crystal	space group	system	functional	remark	result	experiment
Sm3NbO7	Amm2, orthorhombic	-	r2SCAN	-	electronic part of the relative permittivity (εel) 4.54; lowest optical phonon frequency at Γ 70 cm⁻¹; highest Γ-point phonon frequency including LO–TO splitting 862 cm⁻¹; average frequency ω_avg of the polar lattice vibrations 151 cm⁻¹	-
ZnBe2S3	Cc	-	r2SCAN	-	mean atomic volume 16 Å³ per atom	-
Hf2ZnH2	I4/mmm, tetragonal	-	PBEsol	-	ω_log 13.2 meV; electron–phonon coupling constant times mean square phonon energy 335 meV²	-
Dy2Pt4Ga3	Cmce, orthorhombic	-	r2SCAN	-	mean linear thermal expansion coefficient at 300 K within the full quasi-harmonic approximation (r2SCAN) 13.1 ppm/K; fraction of the positive contribution to thermal expansion canceled by modes with negative Grüneisen parameters at 300 K (r2SCAN) 0.0 %	-
NaAlSi2C3	P63/mmc	-	r²SCAN+rVV10	-	calculated energy gap 2.4 eV	-
HgCd2	I4/mmm, tetragonal	wavelength: 886, thickness: 10	r²SCAN, for the best-conducting or the mean polarisation	-	energy of the first plasmon for the polarisation of highest conductivity or averaged over polarisations 7.38 eV	-
TiMoBeGe	P21/m, monoclinic	-	r2SCAN	-	net magnetic moment μ 0.0 Bohr magnetons per atom	-
GdIr4B4	P42/n	-	r2SCAN	-	bulk modulus B 249 GPa	-
Li4PdHg2Cd	I4/mmm, tetragonal	-	a learned potential, at 300 K with vibrations, on a structure that the potential relaxed and DFT didn't	-	V(300 K) from an ML potential including phonons 16.49 Å³ per atom	-
CsAu	P63/mmc, hexagonal	-	r²SCAN+rVV10	-	crystal density 7.07 g/cm^3; decomposition energy (negative if stable) 6 meV/atom; cohesion energy 2.61 eV atom⁻¹; total DOS at the Fermi energy 0.31 per eV per atom	CsAu (CsCl type, Pm-3m): density 7.065 g/cm³
KLiMoO4	Cc, monoclinic	-	r2SCAN	-	crystal density 2.96 g/cm^3; decomposition energy (negative if stable) 0 meV/atom; cohesion energy 5.08 eV atom⁻¹	-
AgCaBr3	R3c, rhombohedral	temperature: 300	PET-OMAD, anharmonic (SCPH), static frequency at 300 K (on a structure that the potential relaxed and DFT didn't)	-	static SCPH frequency of the lowest zone-center optical mode at 300 K using an MLIP 37 cm⁻¹	-
Nb3Re3Si2B	P-62m, hexagonal	-	isotropic Eliashberg theory in PBEsol	-	Tc (isotropic Migdal–Eliashberg) 5.5 K	-
SrAu4Cd2	I4/mmm	-	a learned potential, quasi-harmonic to first order, on a structure that the potential relaxed and DFT didn't	-	orientationally averaged coefficient of linear thermal expansion α at 300 K from a machine-learned interatomic potential 18.2 ppm/K; average Grüneisen parameter at 300 K from a machine-learning potential 2.59; αV KT (300 K, ML potential) 5.18 MPa/K; αa(300 K) from a machine-learned interatomic potential 15.8 ppm/K; αb (300 K, MLIP) 15.8 ppm/K; axial thermal expansivity (1/c)(dc/dT) at 300 K from an ML potential 22.8 ppm/K	-
AcTe2	P4/nmm, tetragonal	wavelength: 633, thickness: 10	r2SCAN	-	b* color value (+ yellow, − blue) -7; C* 15; flat-surface absorptance averaged over the solar spectrum 53 %; daylight transmittance at a film thickness of 10 nm 78 %; width of the hyperbolic energy window 1.53 eV; variation of reflectance R with polarisation at 633 nm 2 points	-
LaAcO3	P3m1, trigonal	-	HSE06	-	mean atomic volume 17 Å³ per atom	-
Na2Sr2Hg	P4/mmm, tetragonal	wavelength: 633, thickness: 10	PBEsol	-	minimum ħω_p over polarizations 3.45 eV; ωp,mid/ωp,max (principal values) 0.84; spectral width of the transparent region above the lowest plasmon frequency 0.00 eV; R(633 nm) 74 %; negative of the ratio of the real to the imaginary part of the permittivity at 633 nm 1.73; lightness index L* 88	-
BaTa2V2O11	Cm	-	DD-r²SCANH with spin-orbit coupling	-	calculated energy gap 5.1 eV	BaTa2V2O11 (R-3m): band gap 2.36 eV (powder, UV-vis diffuse reflectance)
Cu2TeBr6	R-3, rhombohedral	-	HSE06	-	calculated energy gap 2.2 eV	-
K5BiWO4	P21, monoclinic	-	r2SCAN	without LO-TO splitting	highest optical phonon frequency at Γ 949 cm⁻¹	-
ScI3Cl6	R-3	-	r²SCAN+rVV10	-	crystal density 3.38 g/cm^3; cohesion energy 2.74 eV atom⁻¹	-
1T-TaS2	-	-	r2SCAN	-	E_form -1.2 eV atom⁻¹	TaS2 (P63/mmc): formation enthalpy -354 kJ/mol (powder, Kubaschewski's thermochemical tables)
Ga5SbP4	Imm2	-	r2SCAN	-	electron effective mass 0.30 m_0	-
RbCdBO3	P213, cubic	-	HSE06	-	mean atomic volume 17 Å³ per atom	-
LaAgSiS4	Ama2, orthorhombic	-	r²SCAN+rVV10	-	crystal density 4.30 g/cm^3; decomposition energy (negative if stable) -2 meV/atom; cohesion energy 4.82 eV atom⁻¹	-
CaZnIn	P63/mmc	-	r2SCAN	-	E_form -0.4 eV atom⁻¹	-
ScO(OH)·H2O	P21, monoclinic	-	r2SCAN	-	crystal density 2.40 g/cm^3; decomposition energy (negative if stable) 25 meV/atom; cohesion energy 4.83 eV atom⁻¹	Sc(OH)3 (Im-3): density 2.65 g/cm³
HgHf(BO3)2	R-3, rhombohedral	-	r2SCAN	-	net magnetic moment μ 0.0 Bohr magnetons per atom	-
Li2VCl6	P-31m, trigonal	-	r2SCAN	-	maximum atomic magnetic moment μ_max 1.10 μ_B; spontaneous magnetization 0.07 T; E(lowest non-FM order) − E(FM) 14 meV per magnetic atom	-
schafarzikite-type MgSb2O4	-	-	r²SCAN, of the electrons alone, at long wavelengths	-	RI 2.051; birefringence 0.081	-
rock-salt HfC	Fm-3m	-	r²SCAN+rVV10	-	mean atomic volume 12 Å³ per atom	-
NaCuIn2O4	P-3m1, trigonal	-	r2SCAN	-	mean atomic volume 13 Å³ per atom	-